Calculations on AlB2-type TiB2 with PBEsol yield a density of states within about 0.2 eV of the Fermi level of 0.124 states/eV per atom, a Drude plasma energy (mean over directions) of 3.587 eV, a Drude plasma energy (in the basal plane) of 3.693 eV, a Drude plasma energy (along c) of 3.365 eV, a resistivity times mean free path, ρλ (mean over directions) of 22.95 10⁻¹⁶ Ω m² and a resistivity times mean free path, ρλ (in the basal plane) of 21.08 10⁻¹⁶ Ω m².

In the lab, HfN (Fm-3m) shows a plasma energy of 8.01 eV (film, 295 K, Drude-Lorentz fit to published optical spectra). Calculations on rock-salt HfN (P = 10 GPa) with r2SCAN yield a density of states within about 0.2 eV of the Fermi level of 0.286 states/eV per atom, a mean Fermi velocity of 11.50 10⁵ m/s, a Drude plasma energy (mean over directions) of 9.585 eV and a resistivity times mean free path, ρλ (mean over directions) of 6.437 10⁻¹⁶ Ω m².

With PBEsol, we obtain for B2 AgSc (+1% uniaxial deformation along [001]) a density of states within about 0.2 eV of the Fermi level of 0.838 states/eV per atom, a mean Fermi velocity of 4.442 10⁵ m/s, a Drude plasma energy (mean over directions) of 5.013 eV, a Drude plasma energy (in the basal plane) of 4.983 eV, a Drude plasma energy (along c) of 5.072 eV and a resistivity times mean free path, ρλ (mean over directions) of 10.27 10⁻¹⁶ Ω m².

With LDA, we obtain for NbRh3 (space group Pm-3m) a density of states within about 0.2 eV of the Fermi level of 0.545 states/eV per atom and a mean Fermi velocity of 5.417 10⁵ m/s.

Calculations on antifluorite SnMg2 (space group Fm-3m) (P = 2 GPa) with PBE+SOC (remark: doubtful) yield a density of states within about 0.2 eV of the Fermi level of 0.082 states/eV per atom.

With r2SCAN, we obtain for rutile OsO2 a density of states within about 0.2 eV of the Fermi level of 0.382 states/eV per atom.

With PBE, we obtain for rhombohedral AgAl (space group R-3m) (at the lattice parameters of AlCu) a density of states within about 0.2 eV of the Fermi level of 0.301 states/eV per atom and a mean Fermi velocity of 8.997 10⁵ m/s.

With LDA, we obtain for delta-Ni2Al3 (P = 2 GPa) a density of states within about 0.2 eV of the Fermi level of 0.250 states/eV per atom.